Calculations on Mg$_3$S$_5$SeZn$_3$ in P1 (-1.2% uniaxial strain along [100]) with hybrid DFT (HSE06) yield a volume of 21.7 Å3/atom. Calculations on LiScPdGe in P-43m with DFT-PBEsol yield a volume of 16.0 Å3/atom. With AM05, we obtain for Cr2MoCo5 in Cmmm a volume of 10.8 Å3/atom. Calculations on Pd3Ag2Bi in Cmmm with OFR2 yield a volume of 17.0 Å3/atom. Calculations on FeGaMnW in F$\bar{4}$3m with MACE-MPA-0 (machine-learned potential) yield a volume of 13.1 Å3/atom. Calculations on Co$_5$IrSc$_6$ in Cmmm with DFT-PBEsol yield a volume of 14.8 Å3/atom. With PBEsol+D3(BJ), we obtain for GaS$_2$SbSe in Cmc2$_1$ a volume of 23.4 Å3/atom. Calculations on NbP$_2$ in C2/m (+2% biaxial strain in the (001) plane) with DFT (r2SCAN) yield a volume of 16.5 Å3/atom. With DFT (r2SCAN), we obtain for simple cubic Sb a volume of 29.6 Å3/atom. As measured, Sb (Pm-3m) has a volume of 31.55 Å³/atom (diffraction). Calculations on ordered InTe0.5Se0.25S0.25 in R3m (+2.25% biaxial strain in the (0001) plane) with HSE06+D3 yield a volume of 32.9 Å3/atom. Calculations on Ca2Al3Ga5 in P2 with DFT-PBEsol yield a volume of 20.0 Å3/atom. With DFT-PBEsol, we obtain for α-NbPt$_3$ a volume of 15.4 Å3/atom. Experiment gives NbPt3 (P21/m) a volume of 15.35 Å³/atom (diffraction).